DFT results

With MACE-MPA-0 (machine-learned potential), we obtain for rhombohedral germanium dioxide (space group No. 155) a volume of 19.6 Å³ per atom. When GeO2 (P42/mnm) is measured, the volume is 9.23 Å³/atom (diffraction). With PBE, we obtain for monoclinic magnesium zinc cadmium oxide Mg9ZnCd2O12 (space group No. 12) a volume of 10.3 Å³ per atom. With PBEsol, we obtain for orthorhombic thallium lead iodide (space group No. 63) a volume of 39.7 Å³ per atom. In the lab, it shows a volume of 40.81 Å³/atom (diffraction). With PBE, we obtain for monoclinic Mg3ZnCd2S3Se3 (space group No. 8) a volume of 25.3 Å³ per atom. With r²SCAN, we obtain for eta-AuSn4 (space group No. 68) a volume of 25.5 Å³ per atom. As measured, AuSn4 (Aea2) has a volume of 24.84 Å³/atom (diffraction). With PBEsol, we obtain for CsScBr3 (space group Pm-3m) a volume of 30.7 Å³ per atom. Calculations on monoclinic ZrTiGe2Si2 (space group No. 5) with PBEsol yield a volume of 15.8 Å³ per atom. Calculations on cubic Si7Ge (space group No. 215) with LDA yield a volume of 19.8 Å³ per atom. With PBE+D3(BJ), we obtain for triclinic indium gallium selenide InGaSe2 (space group No. 1) a volume of 24.1 Å³ per atom. With PBEsol, we obtain for rhombohedral copper titanium oxide CuTiO2 (space group No. 166) a volume of 10.9 Å³ per atom. Calculations on Sn2GeSi5 (space group Pm) with MACE-MPA-0 (machine-learned potential) yield a volume of 24.1 Å³ per atom. With PET-OMat-S (machine-learned potential), we obtain for SrPdZnSi2 (space group I-4m2) a volume of 18.8 Å³ per atom. Calculations on triclinic Cd4Zn2Te5S (space group No. 1) with PET-MAD-S 1.6+D3(BJ) (machine-learned potential) yield a volume of 30.4 Å³ per atom. With PET-OMat-S (machine-learned potential), we obtain for cubic perovskite potassium magnesium fluoride (space group No. 221) a volume of 13.3 Å³ per atom. Measurements on it find a volume of 12.70 Å³/atom (diffraction). Calculations on B2 FeCo with PBEsol yield a volume of 11.0 Å³ per atom. In experiments on FeCo (Pm-3m), the volume is 11.66 Å³/atom (diffraction). With PET-OMat-S (machine-learned potential), we obtain for monoclinic Ti-Al compound Ti3Al8 (space group No. 12) a volume of 16.0 Å³ per atom. Calculations on face-centered cubic barium with PET-OMat-S (machine-learned potential) yield a volume of 65.4 Å³ per atom. As measured, Ba (Im-3m) has a volume of 62.50 Å³/atom (5 K, diffraction). Calculations on orthorhombic lead iron sulfide PbFe2S3 (space group No. 63) with SevenNet-0 (machine-learned potential) (remark: doubtful: it relaxed to a cell whose proportions differ from the given one's by over 8%) yield a volume of 21.0 Å³ per atom. Calculations on NaMgAs (space group P4/nmm) with PBE yield a volume of 23.4 Å³ per atom. Experiment gives it a volume of 23.18 Å³/atom (diffraction). With PBEsol, we obtain for monoclinic scandium aluminum gallium nitride Sc4AlGaN6 (space group No. 8) a volume of 10.5 Å³ per atom. With PET-OMAD-S (machine-learned potential), we obtain for rhombohedral titanium niobium carbide TiNbC2 (space group No. 166) a volume of 10.5 Å³ per atom. Calculations on GeSiO4 (space group I41md) with PBEsol yield a volume of 8.7 Å³ per atom. With PBEsol, we obtain for Cu3TaSe3S (space group R3m) a volume of 21.5 Å³ per atom. With Stillinger-Weber (force field), we obtain for zincblende zinc sulfide a volume of 19.7 Å³ per atom. When it is measured, the volume is 19.78 Å³/atom (diffraction).